Computed values

| Compound | Space group | Method | Remark | E_f [eV/atom] | measured |
|---|---|---|---|---|---|
| hexagonal SrAu5 | P6/mmm, No. 191 | PET-OMAD-S (machine-learned potential) | - | -0.4 | - |
| cubic TiCo2Hg | Fm-3m, No. 225 | PET-OMat-S (machine-learned potential) | - | 0.0 | - |
| 2H-MoTe2 | P63/mmc | rev-vdW-DF2 | - | -0.2 | MoTe2 (P21/m): formation enthalpy -84 kJ/mol (powder, 298.15 K, quoted from O'Hare and Hope) |
| trigonal HfNbCN | P3m1, No. 156 | MS2 | doubtful: it includes the strain energy of another functional's geometry | -1.1 | - |
| La2Y2N3F3 | Pm | DFT-PBEsol | - | -2.6 | - |
| PdNiGe2 | Pmm2 | DFT-PBE | - | -0.3 | - |
| chalcopyrite CaGeN2 | - | PET-MAD-S 1.6 (machine-learned potential) | - | -0.8 | - |
| monoclinic Ir2PtNiSi4 | Pm, No. 6 | MACE-MPA-0 (machine-learned potential) | - | -0.7 | - |
| orthorhombic Ca2CdGe | Fmmm, No. 69 | AM05 | doubtful: it includes the strain energy of another functional's geometry | -0.5 | - |
| chalcopyrite zinc silicon diphosphide | - | DFT-PBE | - | -0.3 | formation enthalpy -123.9 kJ/mol |
| scheelite hafnium germanate | - | DFT-PBE | - | -2.6 | - |
| orthorhombic Pd3PtSiGe3 | Imm2, No. 44 | DFT-PBE | - | -0.4 | - |